Simulation summary

revPBE+D3 predicts that Bi4O3(BO3)2 [P21/c] has a volume of 13.7 Å^3/atom. When it is measured, the volume is 13.55 Å³/atom (diffraction).
MS2 predicts that 2H-WSe2 [P63/mmc] has a volume of 21.7 Å^3/atom. When WSe2 (P63/mmc) is measured, the volume is 20.15 Å³/atom (diffraction).
DFT (PBE) gives fluorite-type F2Hg a volume of 15.0 Å^3/atom. Measurements on it find a volume of 14.17 Å³/atom (diffraction).
PBE0 predicts that AsSb [R3m] has a volume of 26.4 Å^3/atom. When AsSb (R-3m) is measured, the volume is 25.35 Å³/atom (diffraction).
revPBE+D3 predicts that thiospinel CuRh2S4 has a volume of 16.3 Å^3/atom. When it is measured, the volume is 16.76 Å³/atom (diffraction).
HSE06 hybrid DFT gives NaCl-type HLi a volume of 8.0 Å^3/atom. In experiments on it, the volume is 8.16 Å³/atom (diffraction).
BEEF-vdW predicts that 1T-PdTe2 has a volume of 26.2 Å^3/atom. In the lab, it shows a volume of 23.90 Å³/atom (113 K, diffraction).
PET-OMATPES (a learned potential that was trained on r2SCAN), at its own relaxed structure and not DFT's gives cubic Laves phase Ir2Y a volume of 17.9 Å^3/atom. Measurements on it find a volume of 17.58 Å³/atom (diffraction).
PBE0 predicts that Ga2S4Sr [Fddd] has a volume of 23.8 Å^3/atom.
r2SCAN0 gives α-CoI2 [P-3m1] a volume of 33.4 Å^3/atom.
RPBE gives RuIn3 [P42/mnm] a volume of 23.8 Å^3/atom.
AM05 predicts that half-Heusler CoSnTi has a volume of 16.8 Å^3/atom. In experiments on it, the volume is 17.97 Å³/atom (diffraction).